Simulation summary

| crystal | symmetry | case | theory | result | measured |
|---|---|---|---|---|---|
| AlBO3 | P6322 | - | r2SCAN, of the electrons alone, at long wavelengths | birefringence 0.031; n 1.760 | - |
| V6ON5 | P-62m | (0001) surface | PBEsol | specific surface energy 4.36 J/m² | - |
| Zn2AlTaN4 | I-42m | temperature: 300 | HSE06 | HSE06 κph(300 K) along the crystallographic c axis from the Peierls–Boltzmann equation 41.88 W m-1 K-1 | - |
| triclinic magnesium pyroborate | - | - | Boltzmann equation in r2SCAN | coherence fraction κC/(κP + κC) at 300 K from r2SCAN BTE calculations 4.77 %; ratio of maximum to minimum directional lattice thermal conductivity at 300 K from the Boltzmann transport equation with the r2SCAN functional 1.51; r2SCAN BTE phonon thermal conductivity κph in the direction of poorest heat conduction at 300 K 8.82 W m-1 K-1; average relative linewidth ⟨Γ/ω⟩ at 300 K from the r2SCAN phonon Boltzmann equation 1.31 %; orientationally averaged κ_lat at 300 K from r2SCAN 11.2 W m-1 K-1 | - |
| KS₄ScSn | C2/m | - | HSEsol | net spin moment 0.00 μB per atom | - |
| Al₂MnSb₂Te | P3m1 | - | r2SCAN+rVV10 | rigidity modulus 23 GPa; Young's modulus 60 GPa | - |
| HgPt₂S₂Se₂ | P2/m | - | r2SCAN+rVV10 | B0 50 GPa | - |
| M-LiO₈Ta₃ | - | - | HSE06 | calculated Eg^dir 5.11 eV; calculated SOC-corrected band gap 4.98 eV; crystallographic density Dx 8.16 g/cc; E_hull (compound itself excluded from the hull) -5 meV/atom | - |
| CuO₅Pd₄ | C2/c | - | r2SCAN+U | crystallographic density Dx 7.78 g/cc | - |
| CoCr₄MnO₈ | F-43m | temperature: 300 | Boltzmann equation in r2SCAN+U | average phonon linewidth-to-frequency ratio at 300 K from the Boltzmann transport equation with r2SCAN+U 0.50 %; κC/(κP + κC) at T = 300 K (r2SCAN+U phonon BTE) 1.00 % | - |
| (1 0 3)-oriented thallium metaphosphate surface | P-42₁c | - | r2SCAN | specific surface energy 0.22 J/m² | - |
| CaNi₃O₅ | P2₁/m | - | r2SCAN | net spin moment 0.00 μB per atom | - |
| HfO₈Ra₂Si₂ | P4bm | - | r2SCAN | net spin moment 0.00 μB per atom | - |
| (0 1 1)-oriented Ge₂La₂O₉Sr₂ surface | P2₁/c | - | r2SCAN | specific surface energy 1.00 J/m² | - |
| GaPd | Pnma | - | r2SCAN | volume per atom 15.7 Å³/atom | GaPd (P213): volume 14.68 Å³/atom (295 K, diffraction) |
| Co₃Fe₅ | Im-3m | - | r2SCAN | volume per atom 11.4 Å³/atom | - |
| (2 0 1)-oriented Ru₅Si₃ surface | Pbam | - | r2SCAN | specific surface energy 2.16 J/m² | - |
| N₆Si₂Ti₃ | P-3m1 | - | r2SCAN | crystallographic density Dx 4.15 g/cc; E_hull (compound itself excluded from the hull) 76 meV/atom; atomization energy per atom 6.29 eV atom⁻¹; density of states at the Fermi level 0.21 per eV per atom | - |
| barium tin oxide | P6₃/mmc | - | HSE06 | calculated Eg^dir 3.59 eV; crystallographic density Dx 6.91 g/cc; E_hull (compound itself excluded from the hull) 27 meV/atom | BaSnO3 (Pm-3m): density 7.24 g/cm³; BaSnO3 (cubic perovskite, Pm-3m): smallest direct gap 3.1 eV (single crystal, optical transmission) |
| cuprous telluride | P6₃/mmc | - | r2SCAN, from the Fermi surface | average plasma frequency 4.52 eV | - |
| (1 0 1)-oriented Fe₃Ni surface | P4/mmm | - | r2SCAN | specific surface energy 2.55 J/m² | - |
| InNi₃Sn₂ | P6/mmm | - | r2SCAN | crystallographic density Dx 8.60 g/cc; E_hull (compound itself excluded from the hull) -26 meV/atom; atomization energy per atom 4.05 eV atom⁻¹; density of states at the Fermi level 0.33 per eV per atom | - |
| AlBi₂Rh₃ | P-62m | - | r2SCAN | crystallographic density Dx 10.39 g/cc; E_hull (compound itself excluded from the hull) 353 meV/atom; atomization energy per atom 4.23 eV atom⁻¹; density of states at the Fermi level 0.38 per eV per atom | - |
| (1 1 0)-oriented ordered Sr₀.₅Ca₀.₅In₂SbAs surface | P2₁/m | - | r2SCAN+rVV10 | work function Φ 3.69 eV | - |
| tetragonal CrB | I41/amd | - | PBEsol | formation enthalpy -0.59 eV atom⁻¹ | CrB (orthorhombic, Cmcm): formation enthalpy -75.4 kJ/mol |
| As₂Be₂O₇ | Pmn2₁ | temperature: 300 | r2SCAN | maximum directional lattice thermal conductivity at 300 K from the Boltzmann transport equation with r2SCAN 12.88 W m-1 K-1; isotopically pure average lattice thermal conductivity at 300 K (r2SCAN, BTE) 9.80 W m-1 K-1; Γ_4ph/Γ_total of heat-carrying phonons at 300 K (r2SCAN, BTE) 18.1 %; MFP below which phonons contribute 50% of κ_lat at 300 K (r²SCAN, BTE) 99.5 nm; κ_lat along the a axis at 300 K from the phonon Boltzmann equation in r2SCAN 7.61 W m-1 K-1; lattice thermal conductivity along the b axis at 300 K (BTE, r2SCAN) 8.85 W m-1 K-1 | - |
| AgInTe2 | I-42d | - | r2SCAN | rigidity modulus 14 GPa; Young's modulus 38 GPa | - |
| Ta8WRe3Au12 | P4/mmm | - | r2SCAN | crystallographic density Dx 18.47 g/cc; E_hull (compound itself excluded from the hull) 93 meV/atom; atomization energy per atom 5.74 eV atom⁻¹; density of states at the Fermi level 0.66 per eV per atom | - |
| Ag₄Sc | I4/m | - | r2SCAN, Reuss's bound at 300 K | r2SCAN Reuss-averaged bulk modulus at 300 K 95.0 GPa | - |
| TiV2C3 | I4/mmm | - | r2SCAN | net spin moment 0.00 μB per atom | - |
| (1 1 4)-oriented Mo₃Ta surface | Immm | - | r2SCAN | specific surface energy 3.28 J/m² | - |
| tungsten monoboride | P6₃/mmc | - | r2SCAN | B0 317 GPa | WB (I41/amd): bulk modulus 381 GPa (powder, radial X-ray diffraction in a diamond anvil cell to 36 GPa) |